Calculated properties

GaAlNAs [P2221], selenium dopant on an arsenic site, 1-in-8 replacement / hybrid DFT (HSE06) / substitution energy -0.80 eV
W6Ag [R-3], (11-20) slab, 11.9 Å thick film / DFT (r2SCAN) / work function 4.54 eV
Co5Ni3Si4 [Pm], neutral vacancy on the nickel sublattice (site 2 of 3), 24-atom simulation cell / DFT-PBEsol / density of states within about 0.4 eV of the Fermi level 0.861 states/eV per atom
ordered LaSe1.5S0.5 [Imm2] / r2SCAN+D4 (remark: doubtful: it includes the strain energy of another functional's geometry) / energy of mixing from LaSe2 and LaS2 in the Immm structure 28.93 meV/atom
Ba2BiTaO6 [R-3], rhenium dopant on a tantalum site, 1-in-4 replacement / GAM / calculated gap between filled and empty levels 0.000 eV
Sc2Zr2O7 [C2/m], (010) slab, 8.9 Å thick film / hybrid DFT (HSE06) / surface energy 1.07 J/m2
LiInW2O8 [C2/c], nitrogen dopant on an oxygen site (site 4 of 4), 1-in-32 replacement / hybrid DFT (HSE06) / calculated widest gap near the Fermi level 2.586 eV / calculated gap between filled and empty levels 2.586 eV / net spin moment of the cell 1 μB / largest spin moment on one atom 0.664 μB
ordered In0.75Ga0.25Sb [C2], neutral vacancy on the indium sublattice (site 2 of 2), 24-atom simulation cell / r2SCAN+SOC / density of states within about 0.4 eV of the Fermi level 0.406 states/eV per atom
Ba3Sb2O [Pbam], tellurium dopant on an antimony site (site 2 of 2), 1-in-16 replacement / PET-MAD-S 1.6 (machine-learned potential) / substitution energy -0.81 eV
scheelite LaNbO4, (101) slab, 9.7 Å thick film / HSE12s / calculated band gap 5.59 eV; vs experiment: LaNbO4 (C2/c): optical gap 4.35 eV (from a fit that allows for excitons, at an unstated temperature, by diffuse reflectance, on a powder)
AuAsTe [P21/c] / hybrid DFT (HSE06) / density of states within about 0.4 eV of the Fermi level 0.179 states/eV per atom
LaRu2Zn2C [P4/mmm], nitrogen dopant on a carbon site, 1-in-4 replacement / DFT (r2SCAN) / density of states within about 0.4 eV of the Fermi level 0.433 states/eV per atom
Cs3Bi2Br9 [P-3m1], chlorine dopant on a bromine site (next to 1 Bi), 1-in-18 replacement / DFT-PBEsol / substitution energy -0.22 eV
CdSnZn2Te4 [I-4], antimony dopant on a cadmium site, 1-in-4 replacement / hybrid DFT (HSE06) / calculated gap between filled and empty levels 0.000 eV
Hf3TaN4 [Pmm2], zirconium dopant on a hafnium site (site 2 of 3), 1-in-12 replacement / MS-B86bl (remark: doubtful: it includes the strain energy of another functional's geometry) / substitution energy -0.06 eV
VMn2Co [Fm-3m], (110) surface, 6.0 Å film / DFT (LDA) (remark: doubtful) / net magnetic moment 1.31 μB/atom